Calculations on GaO [Imm2, orthorhombic] (-1% uniaxial deformation along [010]) with MACE-MPA-0 (machine-learned potential) yield an average volume per atom of 15.8 Å3/atom.
Calculations on Pb₃HgS₂Se₂ [R3m, rhombohedral] with PBEsol yield an average volume per atom of 25.5 Å3/atom.
With LDA, we obtain for Ag₆SbAsO₈ [P23, cubic] an average volume per atom of 13.9 Å3/atom.
With LDA, we obtain for Ti₂ZnSn [I4̄m2, tetragonal] an average volume per atom of 16.4 Å3/atom.
With PBEsol, we obtain for Ca2RhZn3 [R-3m] an average volume per atom of 18.1 Å3/atom.
Calculations on Hf₂RhNiCu₂Al₂ [P4̄m2, tetragonal] with HSE06 yield an average volume per atom of 14.8 Å3/atom.
Calculations on BaZnGa₂Mg [I4̄m2, tetragonal] with SevenNet-0 (machine-learned potential) yield an average volume per atom of 24.4 Å3/atom.
Calculations on InGaN2 [R3m] with PBEsol yield an average volume per atom of 13.4 Å3/atom.
When KInW2O8 (P-3c1) is measured, the volume is 17.56 Å³/atom (diffraction). With r2SCAN, we obtain for KInW₂O₈ [P3̄m1, trigonal] an average volume per atom of 17.8 Å3/atom.
With PBEsol, we obtain for Hf₂MoSiC₄ [P3m1, trigonal] (+1.5% uniaxial deformation along [11̄00]) an average volume per atom of 13.5 Å3/atom.
Calculations on IrCuAl₆ [P4/mmm, tetragonal] with PET-MAD-S 1.6 (machine-learned potential) yield an average volume per atom of 14.2 Å3/atom.
Calculations on MgZnSiS₄ [Imma, orthorhombic] with r2SCAN yield an average volume per atom of 18.3 Å3/atom.
Calculations on YPd₅Ga [P4/mmm, tetragonal] with PET-OMAD-S (machine-learned potential) yield an average volume per atom of 16.5 Å3/atom.
With MACE-MPA-0 (machine-learned potential), we obtain for WVMoCr [P4mm] an average volume per atom of 14.3 Å3/atom.
Calculations on CaZnSi [Cmcm] with PBEsol yield an average volume per atom of 20.4 Å3/atom.
Calculations on ordered In₀.₄Ga₀.₆P₀.₆As₀.₄ [R3m, rhombohedral] with AM05 yield an average volume per atom of 23.3 Å3/atom.
With AM05, we obtain for ordered PbS₀.₄Se₀.₄Te₀.₂ [R3m, rhombohedral] (+1% uniaxial deformation along [0001]) an average volume per atom of 28.4 Å3/atom.
Calculations on Zn₃STe₂ [P6₃mc, hexagonal] with LDA yield an average volume per atom of 24.2 Å3/atom.
Calculations on W4S3Se5 [P3m1] with LDA yield an average volume per atom of 18.6 Å3/atom.
Calculations on Sr2CuZn [R3m] with OFR2 yield an average volume per atom of 31.8 Å3/atom.
Calculations on NaAgCl6 [R-3] with PBEsol yield an average volume per atom of 24.0 Å3/atom.
With HSE06, we obtain for HfIrCu [Cmcm, orthorhombic] ((010) plane strained biaxially by -1.6%) an average volume per atom of 16.0 Å3/atom.
Calculations on TiNi₂B₂ [I4/mmm, tetragonal] with r2SCAN+rVV10 yield an average volume per atom of 9.3 Å3/atom.
With PBEsol, we obtain for Na₅Sn₂ [R3̄m, rhombohedral] an average volume per atom of 26.8 Å3/atom.
Calculations on ordered In₀.₅Ga₀.₂₅Al₀.₂₅P [P3m1, trigonal] with GFN1-xTB (tight binding) yield an average volume per atom of 23.9 Å3/atom.
With r2SCAN, we obtain for Y₅ScN₄ [C2/m, monoclinic] an average volume per atom of 17.7 Å3/atom.
Calculations on Nb₂AlC [R3̄m, rhombohedral] ((0001) plane strained biaxially by -1.5%) with r2SCAN+D3(BJ) yield an average volume per atom of 14.3 Å3/atom.
Calculations on Ti₂GaN [R3̄m, rhombohedral] with r2SCAN yield an average volume per atom of 12.9 Å3/atom.
With HSE06+D3(BJ), we obtain for GeBiSe₃ [P3̄1m, trigonal] an average volume per atom of 26.3 Å3/atom.
With optB88-vdW, we obtain for NaGeSb [P6₃mc, hexagonal] ((0001) plane strained biaxially by +2%) an average volume per atom of 28.8 Å3/atom.
Calculations on Lu3C [Immm] with rev-vdW-DF2 yield an average volume per atom of 22.0 Å3/atom.
With PET-OMat-S (machine-learned potential), we obtain for FeTaO₄ [I4̄m2, tetragonal] ((001) plane strained biaxially by -1.2%) an average volume per atom of 12.7 Å3/atom.